DFT results

According to DFT-PBEsol, the Ga-Sn-Pb compound Ga₄Sn₃Pb (I-42m) has a theoretical band gap Eg of 0.00 eV. According to LAK, cadmium chromate (CdCrO₄) (I4₁/amd) has a conduction-band effective mass of 5.78 m₀. According to MS2, a 2D sheet of niobium tungsten sulfide (NbWS₄) (biaxially strained in plane by +2.4%) has a work function φ of 6.10 eV. According to DFT (LDA), tungsten molybdenum sulfide (W₂MoS₆) (P3m1) (under biaxial strain of -1.5% in the (0001) plane) has a mean atomic volume of 16.6 Å³/atom. According to PBE+D3, trigonal tellurium (P3₁21) has a mean atomic volume of 33.0 Å³/atom. When it is measured, the volume is 34.00 Å³/atom (diffraction). At the PET-OMAD-S (machine-learned potential) level, GaInSb2 (F-43m) shows a bulk modulus K of 43 GPa. At the PET-OMAD-S (machine-learned potential) level, hafnium niobium nitride (Hf₃NbN₄) (R-3m) shows a lowest zone-center optical phonon frequency (negative if imaginary) of 94.16 cm^-1. According to TPSS, cubic strontium titanate (under 2 GPa pressure) has a conduction-band effective mass of 0.56 m₀. Measurements on SrTiO3 (Pm-3m) find an electron mass of 1.5 mₑ (a cyclotron mass, at a low temperature, by quantum oscillations, on electron-doped single crystals). According to DFT-PBE, tungsten trisulfide (WS₃) (P6/mmm) has a mean atomic volume of 28.0 Å³/atom. According to DFT-PBEsol, SnSi5C6 (P3m1) (-2.4% biaxial strain in the (10-10) plane) has a mean atomic volume of 10.8 Å³/atom. According to DFT (LDA), Si₂GeSn (P-4m2) (under biaxial strain of -0.5% in the (110) plane) has a mean atomic volume of 23.4 Å³/atom. According to PBE+D3(BJ), AlBNP (R3m) has a lowest zone-center optical phonon frequency (negative if imaginary) of 198.1 cm^-1 and a mean high-frequency relative permittivity of 7.155. At the MACE-MPA-0 (machine-learned potential) level, AsNbO4 (Cmmm) shows a lowest zone-center optical phonon frequency (negative if imaginary) of -223.6 cm^-1. According to DFT-PBE, hafnium zirconium selenide (HfZr₂Se₆) (I4/mmm) (remark: doubtful: it includes the strain energy of another functional's geometry) has a formation energy from the elements of -1.00 eV atom⁻¹. According to DFT (LDA), potassium arsenide (K₃As) (Fm-3m) (under biaxial strain of +1% in the (110) plane) has a mean atomic volume of 30.4 Å³/atom. In experiments on unstrained K3As (P63/mmc), the volume is 36.99 Å³/atom (diffraction). According to MACE-MPA-0 (machine-learned potential), lanthanum titanium gallium oxide (La₂TiGaO₆) (P4/mmm) has a Hill shear modulus of 85.57 GPa, a Hill-averaged Young's modulus of 223.9 GPa, an elastic modulus C11 of 317.8 GPa, an elastic modulus C12 of 133.1 GPa, an elastic modulus C13 of 139.7 GPa and an elastic modulus C33 of 292.4 GPa. According to PET-OMat-S (machine-learned potential), tungsten ruthenium iridium oxide (W₂RuIrO₈) (Cmm2) has a Hill shear modulus of 94.49 GPa, a Hill-averaged Young's modulus of 250.2 GPa, a Poisson's ratio νH in the Hill approximation of 0.324, a longitudinal wave velocity of the polycrystalline aggregate of 6.177 km s⁻¹, an aggregate shear-wave velocity VS of 3.154 km s⁻¹ and a θD from the mean sound velocity of 466.2 K. At the DFT-PBE level, yttrium scandium gallium nitride (YScGa₂N₄) (Cm) (under 9 GPa pressure) shows a mean atomic volume of 11.2 Å³/atom. According to PET-OMat-S+D3(BJ) (machine-learned potential), W₂Se₃S (Cm) (+3% equibiaxial strain in (100), other strain components zero) has an energy relative to the unstrained structure of 24.93 meV/atom and a direction-averaged in-plane stress σip (positive for tension) of 6.475 GPa. According to SevenNet-l3i5 (machine-learned potential), SiGe₃ (P-4m2) (under biaxial strain of +3.6% in the (001) plane) has an energy relative to the unstrained structure of 19.76 meV/atom and a direction-averaged in-plane stress σip (positive for tension) of 3.701 GPa. At the DFT-PBEsol level, CaSc2TiO6 (Imm2) shows a formation energy from the elements of -3.32 eV atom⁻¹. At the rSCAN level, titanium hafnium niobium sulfide (TiHf₂NbS₈) (Cmm2) shows a near-Fermi-level density of states (DOS, window half-width ≈ 0.4 eV) of 0.432 states/eV per atom. At the revPBE level, vanadium aluminum oxide (VAlO₃) (R-3) (under biaxial strain of -1.5% in the (0001) plane) shows a magnetic moment per atom of 0.40 μB per atom. According to PBE+U, rubidium cobalt iron oxide (Rb₅Co₂FeO₆) (I-42d) has a mean atomic volume of 20.4 Å³/atom. According to DFT (LDA), a 2D sheet of SnGeTe₂ (biaxially strained in plane by +1%) (remark: doubtful) has a CBM depth below vacuum of 3.46 eV. At the DFT-HSE06 level, a sheet of CdI2 shows a CBM depth below vacuum of 3.43 eV. According to SevenNet-l3i5 (machine-learned potential), the Ni-Au-In compound Ni₇AuIn₄ (P2/m) ([100]–[010] shear strain: +3%) has an energy relative to the unstrained structure of 0.632 meV/atom and a shear stress of 0.467 GPa. According to SevenNet-0 (machine-learned potential), GeTiO3 (Pm-3m) has a formation energy from the elements of -1.97 eV atom⁻¹. At the WC level, lithium silver indium telluride (LiAgIn₂Te₄) (I-4) shows a hole effective mass (harmonic mean over directions) of 0.228 m₀. At the DFT-PBE level, ruthenium iron silicide (RuFeSi₄) (R-3m) shows a near-Fermi-level density of states (DOS, window half-width ≈ 0.2 eV) of 0.550 states/eV per atom. At the PET-OMat-S (machine-learned potential) level, cubic double perovskite Rb₂KBiF₆ shows a mean atomic volume of 22.4 Å³/atom. Experimentally, it has a volume of 20.56 Å³/atom (diffraction). At the SevenNet-l3i5 (machine-learned potential) level, magnesium cadmium zinc oxide (Mg₂CdZnO₄) (P4/mmm) (under biaxial strain of -3% in the (001) plane) shows a mean atomic volume of 10.7 Å³/atom.